Simulation summary

crystal & symmetry & system & expt. & functional & remark & result \\
\hline
NbSiC$_2$ & P6$_3$mc, hexagonal & - & - & optB88-vdW & - & E$_{form}$ 0.06 eV/atom \\
Hf3N2O3 & Cmcm & -2.25% uniaxial strain along [100], other dimensions held & - & PBE & - & electron band mass 0.84 m_0 \\
cubic Laves phase YRh$_2$ & - & (001)-plane biaxial strain: -1.5% & - & PBEsol & - & strain energy 5.556 meV per atom; mean in-plane stress (negative in compression) -3.537 GPa \\
PbSiC2 & P3m1 & - & - & PBE & doubtful: it includes the strain energy of another functional's geometry & E$_{form}$ 0.84 eV/atom \\
MnCoNi$_2$ & Pmmm, orthorhombic & under uniaxial strain of -2.4% in the [100] direction & - & AM05 & - & near-Fermi-level density of states (DOS, window half-width ≈ 0.4 eV) 1.350 states/eV per atom; largest local spin magnetic moment μ$_{spin}$ 2.489 μ_B \\
Mg$_4$PbP$_2$Sb$_2$ & P4/mmm, tetragonal & - & - & r2SCAN+D3(BJ) & - & computed electronic band gap 0.00 eV \\
WCrS$_2$Se$_2$ & P3m1, trigonal & (0001)-plane biaxial strain: -1% & - & PBE+D3(BJ) & - & unit-cell parameter a 3.129 Å; c-axis lattice parameter 12.35 Å; mass density 7.260 g/cm3; average nearest-neighbor distance 2.387 Å; shortest Cr nearest-neighbour distance 2.297 Å; maximum distance from Cr to its first-shell neighbors 2.415 Å \\
In$_2$Sc$_3$Al$_3$N$_8$ & Pm, monoclinic & - & - & PET-OMat-S (machine-learned potential) & - & Hill shear modulus 61.10 GPa; Young's modulus (Voigt–Reuss–Hill average) 160.6 GPa; Poisson's ratio from the Hill-averaged bulk and shear moduli 0.314; longitudinal wave speed c$_L$ in a polycrystal 7.190 km/s; polycrystalline transverse sound velocity 3.742 km/s; θ$_D$ from elastic constants 526.7 K \\
TaVO5 & I4mm & at 16 GPa & TaVO5 (Pnma) at ambient pressure: volume = 16.19 Å³/atom (diffraction) & PBE & - & V/N 15.2 Å³ per atom \\
2H-gallium(III) arsenide & - & - & a = 3.989, c = 6.564 Å (powder); GaAs (zincblende, F-43m): density = 5.32 g/cm³ (300 K) & PBEsol & - & unit-cell parameter a 3.994 Å; c-axis lattice parameter 6.582 Å; mass density 5.283 g/cm3; average nearest-neighbor distance 2.451 Å \\
orthorhombic silicon disulfide & - & under uniaxial strain of -1.5% in the [010] direction & - & PBE+D3(BJ) & - & maximum distance from Si to its first-shell neighbors 2.140 Å; average transverse strain 0.593 % \\
TaNb$_2$N$_3$ & R32, rhombohedral & (0001)-plane biaxial strain: -3% & - & PET-MAD-S 1.6 (machine-learned potential) & - & V/N 10.3 Å³ per atom \\
palladium disulfide & P-3m1, trigonal & - & - & optB88-vdW & doubtful: it includes the strain energy of another functional's geometry & energy per atom referenced to the Pbca structure 68.15 meV per atom \\
NbZr$_3$O$_8$ & Pmm2, orthorhombic & - & - & SevenNet-0 (machine-learned potential) & without LO-TO splitting & top zone-centre optical mode 596 cm-1 \\
ZrPtS$_2$Se$_2$ & - & nanosheet & - & HSE06@PBE & doubtful & ionization energy 6.28 eV \\
HfW$_2$N$_3$ & P-3m1, trigonal & constrained to the HfNb$_2$N$_3$ lattice & - & PBEsol & - & near-Fermi-level density of states (DOS, window half-width ≈ 0.2 eV) 0.453 states/eV per atom \\
WMoS$_3$Se & P3m1, trigonal & - & - & PBE+D3(BJ) & - & computed lowest direct band-gap energy E$_{dir}$ 1.114 eV \\
Ta3NbC4 & I4/mmm & -2.25% uniaxial strain along [100] & - & PBEsol & - & c-axis lattice parameter 8.922 Å; mass density 13.17 g/cm3; average nearest-neighbor distance 2.170 Å; shortest Nb nearest-neighbour distance 2.170 Å; maximum distance from Nb to its first-shell neighbors 2.242 Å; average transverse strain 0.285 % \\
Cd$_5$Hg$_3$Te$_8$ & Pm, monoclinic & Pm configuration, 46% heteroatomic pairs & - & r2SCAN & - & computed lowest direct band-gap energy E$_{dir}$ 0.380 eV \\
ScGaSe2Te & R3m & - & - & PBE+D3(BJ) & - & V/N 24.2 Å³ per atom \\
Sr$_2$HfZrO$_6$ & I4/m, tetragonal & (001)-plane biaxial strain: -1% & - & CHGNet 0.3.0 (machine-learned potential) & - & strain energy 2.090 meV per atom; mean in-plane stress (negative in compression) -2.461 GPa \\
elemental silver & - & under uniaxial strain of -1.5% in the [110] direction & unstrained Ag (Fm-3m): band gap = 0 eV (a metal, no gap) & PBE & - & computed electronic band gap 0.00 eV \\
AgPb$_3$ & I4/mmm, tetragonal & biaxially strained by +1.5% in the (100) plane, cell otherwise fixed & - & PBE & - & near-Fermi-level density of states (DOS, window half-width ≈ 0.2 eV) 0.439 states/eV per atom; mean carrier speed at the Fermi energy 9.401 10⁵ m/s; strain energy 3.722 meV per atom; mean in-plane stress (negative in compression) 1.262 GPa \\
calcium titanium oxide & Amm2, orthorhombic & - & CaTiO3 (Pnma): volume = 11.18 Å³/atom (diffraction) & PBE+U & - & V/N 12.0 Å³ per atom \\